Computed values

Within r²SCAN, In₃MgIr (#221) (cell parameters taken from CoMgIn₃) is found to have a mean distance to the nearest neighbour of 2.663 Å and a mean distance from the Ir site to its 6 nearest neighbours of 2.459 Å.
Experimentally, Zn2MgO3 (alloy, P63mc) has a band gap of 3.99 eV (film, optical transmission). Within HSE06@PBE, Zn₂MgO₃ (#119) (under biaxial strain of +1% in the (110) plane) is found to have a computed band gap of 3.18 eV.
RhAl2Cu2 (P4/m) (-1.5% biaxial strain in the (001) plane) was studied in mBEEF (remark: doubtful: it relaxed to a cell whose proportions differ from the given one's by over 8%), where its volume equals 12.6 Å³/atom.
TaGeSb (#129) was studied in r²SCAN, where its energy of formation equals -0.20 eV/atom.
NpSi2 (C2/c) (+3% biaxial strain in the (001) plane) was studied in DFT-LDA (remark: doubtful: the result may have an error that comes from the set-up or the analysis), where its largest spin moment on one atom equals 3.372 μB.
Within mBEEF, InTlF6 (R-3) (on the lattice of InRhF6) is found to have a mean electron mass of 0.55 m_e.
Within WC, Cu₅AuAg₂ (#74) is found to have a density of states within about 0.4 eV of the Fermi level of 0.268 states/eV per atom.
Within DFT-LDA, NiKO₆I (#149) (+2.4% uniaxial strain parallel to [0001]) (remark: doubtful) is found to have a mean electron mass of 3.12 m_e.
Pd₈Co₄Fe (#12) (P = 8 GPa) was studied in GGA-PBEsol, where its net moment equals 1.02 μB/atom.
Within r²SCAN, KNiCl₃ (potassium trichloronickelate(II)) (#221) (remark: not the ground state; doubtful) is found to have a Poisson's ratio (Hill average) of 0.268, a longitudinal speed of sound in a polycrystal of 5.224 km/s, a transverse speed of sound in a polycrystal of 2.943 km/s and an elastic Debye temperature of 353.1 K.
Within OFR2, RuPbSrBaO₆ (#216) (remark: not the ground state) is found to have a density of states within about 0.2 eV of the Fermi level of 0.171 states/eV per atom, a spin polarisation near the Fermi level of -34.11 % and a largest spin moment on one atom of 2.039 μB.
ordered GaSe₀.₅S₀.₅ (#8) (-1% uniaxial strain parallel to [100]) was studied in HSE06+D3, where its computed smallest direct gap equals 2.671 eV, its energy relative to the unstrained cell equals 0.512 meV/atom and its uniaxial stress, positive in tension equals -0.707 GPa.